DFT results

- tetragonal Mo13Sb2 in I4/mmm, no. 139: DFT (r2SCAN) E_f 0.03 eV atom⁻¹
- tetragonal Sr5O2(AsO4)2 in P42_12, no. 90: hybrid DFT (HSE06) E_f -2.35 eV atom⁻¹
- monoclinic cobalt diboride in P2_1/m, no. 11, without spin polarization: DFT (r2SCAN) E_f -0.04 eV atom⁻¹
- orthorhombic Ta9S5 in Aem2, no. 39: DFT (r2SCAN) E_f -0.77 eV atom⁻¹
- tetragonal Zr2TaCN2 in I4/mmm, no. 139: DFT (r2SCAN) E_f -1.48 eV atom⁻¹
- tetragonal lithium borocarbide in I4_1md, no. 109: DFT (r2SCAN) E_f -0.05 eV atom⁻¹
- rhombohedral magnesium fluorozirconate in R-3, no. 148: DFT (r2SCAN) E_f -3.99 eV atom⁻¹
- monoclinic KPb6TcS24 in Pm, no. 6: r2SCAN+rVV10 E_f -0.23 eV atom⁻¹
- monoclinic Ta30N49 in Cm, no. 8: DFT (r2SCAN) E_f -1.25 eV atom⁻¹
- tetragonal ordered Mg0.7Cd0.3O in P4/mmm, no. 123: DFT (r2SCAN) E_f -2.38 eV atom⁻¹
- orthorhombic SrLa4NiS4 in Cmcm, no. 63: DFT-PBEsol E_f -1.81 eV atom⁻¹
- hexagonal TiCu3 in P6_3/mmc, no. 194: DFT (r2SCAN) E_f 0.07 eV atom⁻¹
- cubic ZnMo2O4 in F-43m, no. 216, without spin polarization: DFT (r2SCAN) E_f -1.77 eV atom⁻¹
- trigonal MgSc2HfTe6 in P-31m, no. 162: r2SCAN+rVV10 E_f -1.20 eV atom⁻¹
- hexagonal Cs2Zr27Bi18N18 in P-6m2, no. 187: DFT (r2SCAN) E_f -1.17 eV atom⁻¹
- trigonal ordered Sr0.5Ca0.5Rh2 in P-3m1, no. 164: DFT (r2SCAN) E_f -0.35 eV atom⁻¹
- cubic MnIrSe in F-43m, no. 216: DFT (r2SCAN) E_f -0.12 eV atom⁻¹
- Sc4Ge2C in I4/mmm: DFT-PBEsol E_f -0.82 eV atom⁻¹
- monoclinic Hf4SbN4Te in P2/m, no. 10: DFT (r2SCAN) E_f -1.54 eV atom⁻¹
- tetragonal PdBi2: DFT (r2SCAN) E_f -0.15 eV atom⁻¹
- α-thorium disilicide: DFT (r2SCAN) E_f -0.61 eV atom⁻¹ [expt.: formation enthalpy -167 kJ/mol (give or take 0.021, by direct synthesis calorimetry)]
- LiSiSe2 in P-1: DFT (r2SCAN) E_f -0.87 eV atom⁻¹
- tetragonal ordered SiTe0.5Se1.5 in P4_2nm, no. 102: r2SCAN+rVV10 E_f -0.33 eV atom⁻¹
- K3Li2Ag4Sb3S12 in I-4: r2SCAN+rVV10 E_f -0.66 eV atom⁻¹